Simulation summary

* LiSCN [Pnma, No. 62]: r²SCAN+rVV10 volume per atom 14.6 Å^3/atom
* Na4InBr5 [I4/mmm, No. 139]: HSE06 hybrid DFT calculated E_g (direct) 1.72 eV
* NaSnAs [P63mc, No. 186]: r2SCAN meta-GGA volume per atom 27.4 Å^3/atom
* RbNaSiO3 [P21]: HSE06 hybrid DFT calculated band gap E_g 5.78 eV
* chalcopyrite CdGeP2 [I-42d, No. 122]: an optimally tuned hybrid (PBE-based) tuned fraction of short-range exact exchange 19.5 %, spread of the WF selected for tuning 3.83 Å²
* Al2O3 [Cmc21, No. 36]: r²SCAN, of the electrons alone, at long wavelengths optical refractive index 1.742, birefringence δ 0.018 [measured: Al2O3 (sapphire, R-3c): refractive index 1.762 (mean index), size of the birefringence 0.008 (single crystal, at 1053 nm)]
* fluorite ThO2: r²SCAN+rVV10 volume per atom 14.5 Å^3/atom [measured: volume 14.57 Å³/atom (diffraction)]
* Li5Al6H4 [R-3m, No. 166]: r²SCAN+rVV10 volume per atom 11.8 Å^3/atom
* BaIn2W2O8 [R-3m, No. 166]: r2SCAN meta-GGA m*_DOS,e 4.32 mₑ, lightest principal electron mass 0.94 mₑ, vertical energy gap from the conduction band edge to the next band up 1.00 eV, hole DOS mass 1.17 mₑ, m_h* along the lightest direction 0.47 mₑ, maximum eigenvalue of the hole effective-mass tensor 18.8 mₑ
* RbSnBr3 [Pmc21, No. 26]: r²SCAN+rVV10 maximum eigenvalue of the hole effective-mass tensor 0.51 mₑ, energy separation to the next band at the valence band maximum 1.19 eV, smallest splitting between the lowest and next conduction bands near the conduction band minimum 0.29 eV, minimum energy spacing between the highest and second-highest valence bands near the band edge 1.03 eV
* K2Cd3GeP4 [Cm, No. 8]: r²SCAN+rVV10 maximum phonon frequency ω_max at the Gamma point (no NAC) 330 cm⁻¹, lowest optic-mode frequency ω_opt,min 46 cm⁻¹, frequency of K vibrating in phase with its periodic images 118 cm⁻¹
* Sr5(PO4)3F [P63/m, No. 176], gap: G0W0: the Bethe-Salpeter equation (on r²SCAN's bands, from G0W0's gap) calculated excitation energy of the lowest bright exciton (using the G0W0 quasiparticle gap) 8.07 eV
* 3C-SiC [F-43m], temperature: 300: Boltzmann equation in r²SCAN average lattice thermal conductivity at 300 K (r2SCAN) 492 W/m-K, worst-direction phonon thermal conductivity k_ph at 300 K (Boltzmann transport, r2SCAN) 491.71 W/m-K, ratio of maximum to minimum directional lattice thermal conductivity at 300 K from the Boltzmann transport equation with the r2SCAN functional 1.00, r2SCAN Boltzmann-equation mean phonon linewidth relative to frequency at 300 K 0.1 %, ratio of coherence conductivity κ_c to total lattice thermal conductivity κ_L at 300 K (BTE with the r2SCAN functional) 1 % [measured: thermal conductivity 490 W/(m K) (β (3C), single crystal, 300 K)]
* Pd2B [Pnnm, No. 58]: DFT (PBEsol) intrinsic (phonon-limited) resistivity along the easy transport direction at 300 K 7.55 micro-ohm cm, electrical resistivity anisotropy ratio (max/min) 3.06, resistivity due to phonon scattering at 77 K, calculated with Ziman's formula 2.05 micro-ohm cm, relative temperature coefficient of the electron-phonon resistivity, d(ln ρ)/dT, at 300 K 0.37 % per K, electron mean free time in the Drude model at 300 K 13.6 fs, plasma frequency (PBEsol) 5.73 eV
* BaTl3 [Cmcm]: r2SCAN meta-GGA E_f -0.39 eV/atom
* RuAs2O6 [P-31m, No. 162]: r2SCAN meta-GGA ε_s 10.7
* Hf6Zr2N [P-3m1, No. 164]: r2SCAN meta-GGA calculated density 11.40 g/cm³, formation energy with respect to competing phases 7 meV atom⁻¹, cohesive energy per atom 6.51 eV/atom, total density of states (TDOS) at E_F 0.53 per eV per atom
* Suzuki-type Li6MgCl8 [Fm-3m, No. 225]: r2SCAN meta-GGA calculated density 2.14 g/cm³, formation energy with respect to competing phases -1 meV atom⁻¹, cohesive energy per atom 3.53 eV/atom
* TiTaOs2 [Fm-3m]: DFT (PBE) calculated band gap E_g 0.00 eV
* Pt2O3F2 [C2/m, No. 12]: r2SCAN meta-GGA calculated band gap E_g 0.09 eV
* La5Mg [R32, No. 155]: r2SCAN meta-GGA calculated band gap E_g 0.00 eV
* α-MgPd3 [I4/mmm, No. 139]: r2SCAN meta-GGA calculated density 9.39 g/cm³, formation energy with respect to competing phases -9 meV atom⁻¹, cohesive energy per atom 3.97 eV/atom, total density of states (TDOS) at E_F 0.94 per eV per atom
* ThBe2H2 [P-3m1, No. 164]: r2SCAN meta-GGA E_f -0.26 eV/atom
* HgAu2I4 [C222]: r²SCAN+rVV10 E_f -0.15 eV/atom